{"formula": "CuCd(SeO3)2", "sg": "P21/c", "xc": "PBEsol", "lattice parameter a [Å]": 7.495, "b [Å]": 10.538, "angle β between lattice vectors a and c [°]": 93.71}
{"formula": "monoclinic CoP₂", "sg": "P2₁/c", "xc": "OFR2", "lattice parameter a [Å]": 5.513, "b [Å]": 5.515, "c [Å]": 5.583, "angle β between lattice vectors a and c [°]": 114.29, "expt.": "a = 5.55, b = 5.54, c = 5.61 Å (powder, on the paper's own axes)"}
{"formula": "zircon-type GdVO₄", "xc": "HSEsol", "lattice parameter a [Å]": 7.159, "c [Å]": 6.274, "expt.": "a = 7.213, c = 6.348 Å"}
{"formula": "SiS2-type BeCl₂", "xc": "rVV10", "lattice parameter a [Å]": 5.122, "b [Å]": 9.630, "c [Å]": 5.249, "expt.": "a = 5.285, b = 9.807, c = 5.227 Å (diffraction, on the paper's own axes)"}
{"formula": "orthorhombic HfAu₃", "sg": "Pmmn", "xc": "BEEF-vdW", "lattice parameter a [Å]": 4.879, "b [Å]": 6.157, "c [Å]": 4.992}
{"formula": "orthorhombic HoAu₃", "sg": "Pmmn", "xc": "MS2", "lattice parameter a [Å]": 4.952, "b [Å]": 5.986, "c [Å]": 5.079, "expt.": "a = 4.966, b = 6.06, c = 5.086 Å (diffraction, on the paper's own axes)"}
{"formula": "orthorhombic BaV₂O₆·H₂O", "sg": "P2₁2₁2₁", "xc": "rVV10", "lattice parameter a [Å]": 7.410, "b [Å]": 9.049, "c [Å]": 9.791}
{"formula": "Lu5Si3", "sg": "P63/mcm", "xc": "optB88-vdW", "lattice parameter a [Å]": 8.200, "c [Å]": 6.140, "expt.": "a = 8.2, c = 6.142 Å (diffraction)"}
{"formula": "monoclinic OsO₄", "sg": "C2/c", "xc": "HSEsol", "lattice parameter a [Å]": 9.664, "b [Å]": 4.638, "c [Å]": 8.795, "angle β between lattice vectors a and c [°]": 116.40}
{"formula": "monoclinic AuSe", "sg": "C2/m", "xc": "PBE", "lattice parameter a [Å]": 9.709, "b [Å]": 3.735, "c [Å]": 6.428, "angle β between lattice vectors a and c [°]": 103.08, "expt.": "a = 8.355, b = 3.663, c = 6.262 Å (X-ray diffraction, on the paper's own axes)"}
{"formula": "antifluorite Na₂Se", "xc": "LAK", "lattice parameter a [Å]": 6.751, "expt.": "a = 6.81 Å (fluorite, X-ray diffraction)"}
{"formula": "cubic GaV₄S₈", "sg": "F-43m", "xc": "optB88-vdW", "lattice parameter a [Å]": 9.719, "expt.": "a = 9.665 Å (295 K, synchrotron powder X-ray diffraction)"}
{"formula": "rhombohedral NaBO₂", "sg": "R-3c", "xc": "PBE0", "lattice parameter a [Å]": 11.883, "c [Å]": 6.484, "expt.": "a = 11.94, c = 6.49 Å"}
{"formula": "sulvanite Cu3NbS4", "sg": "P-43m", "xc": "HSE06+D3", "lattice parameter a [Å]": 5.411, "expt.": "a = 5.501 Å (powder XRD)"}
{"formula": "tetragonal Na₂Ti₂As₂O", "sg": "I4/mmm", "xc": "vdW-DF-cx", "lattice parameter a [Å]": 4.034, "c [Å]": 15.275, "expt.": "a = 4.07, c = 15.288 Å"}
{"formula": "B2 ScPt", "sg": "Pm-3m", "xc": "PBE0", "lattice parameter a [Å]": 3.287, "expt.": "a = 3.27 Å (CsCl type)"}
{"formula": "cubic CeRh₃", "sg": "Pm-3m", "xc": "HSE06", "lattice parameter a [Å]": 4.006, "expt.": "a = 4.012 Å (Cu3Au type)"}
{"formula": "cubic Tl₃VS₄", "sg": "I-43m", "xc": "rVV10", "lattice parameter a [Å]": 7.610, "expt.": "a = 7.497 Å (cubic)"}
{"formula": "rhombohedral Li₃Al₂", "sg": "R-3m", "xc": "B3LYP", "lattice parameter a [Å]": 4.451, "c [Å]": 14.264, "expt.": "a = 4.508, c = 14.259 Å"}
{"formula": "kyawthuite (BiSbO₄)", "xc": "PBE0", "lattice parameter a [Å]": 12.043, "b [Å]": 4.899, "c [Å]": 5.537, "angle β between lattice vectors a and c [°]": 103.81, "expt.": "b = 4.889 Å (powder XRD, on the paper's own axes)"}
{"formula": "body-centered cubic Ta", "xc": "rev-vdW-DF2", "lattice parameter a [Å]": 3.297, "expt.": "a = 3.32 Å (bcc)"}
{"formula": "cubic LiIn", "sg": "Fd-3m", "xc": "vdW-DF2", "lattice parameter a [Å]": 7.136, "expt.": "a = 6.786 Å"}
{"formula": "cubic GdB₆", "sg": "Pm-3m", "xc": "BLYP", "lattice parameter a [Å]": 4.141, "expt.": "a = 4.13 Å (CaB6 type (D21))"}
{"formula": "orthorhombic Os₂Si₃", "sg": "Pbcn", "xc": "r2SCAN-L", "lattice parameter a [Å]": 11.242, "b [Å]": 8.993, "c [Å]": 5.618, "expt.": "a = 11.094, b = 8.927, c = 5.551 Å (diffraction, on the paper's own axes)"}
{"formula": "hexagonal CrSi₂", "xc": "PBEsol", "lattice parameter a [Å]": 4.366, "c [Å]": 6.315, "expt.": "a = 4.431 Å (C40 type, 298 K)"}
{"formula": "trigonal Zn₃In₂S₆", "sg": "P3m1", "xc": "AM05", "lattice parameter a [Å]": 3.859, "c [Å]": 18.177, "expt.": "a = 3.87, c = 18.9 Å (X-ray diffraction)"}
{"formula": "monoclinic TaPt₃", "sg": "P2₁/m", "xc": "PBEsol", "lattice parameter a [Å]": 4.872, "b [Å]": 5.538, "c [Å]": 9.277, "angle β between lattice vectors a and c [°]": 100.64}
{"formula": "Ir2S3", "sg": "Pbcn", "xc": "r2SCAN-L", "lattice parameter a [Å]": 8.546, "b [Å]": 6.062, "c [Å]": 6.204}
{"formula": "L21 Cu₂MnIn", "xc": "PBE", "lattice parameter a [Å]": 6.204, "expt.": "a = 6.206 Å (L21, 298 K)"}
{"formula": "trigonal Cu₃Mg(OH)₆Cl₂", "sg": "P-3m1", "xc": "HSE06+D3", "lattice parameter a [Å]": 6.208, "c [Å]": 5.655, "expt.": "a = 6.273, c = 5.747 Å (293 K, diffraction)"}
{"formula": "monoclinic Pb₃BiV₃O₁₂", "sg": "Cc", "xc": "r2SCAN+D4", "lattice parameter a [Å]": 10.798, "b [Å]": 15.262, "c [Å]": 9.343, "angle β between lattice vectors a and c [°]": 125.30}
{"formula": "GdIn3", "sg": "Pm-3m", "xc": "B3LYP", "lattice parameter a [Å]": 4.728, "expt.": "a = 4.607 Å (single crystal, 295 K, X-ray diffraction)"}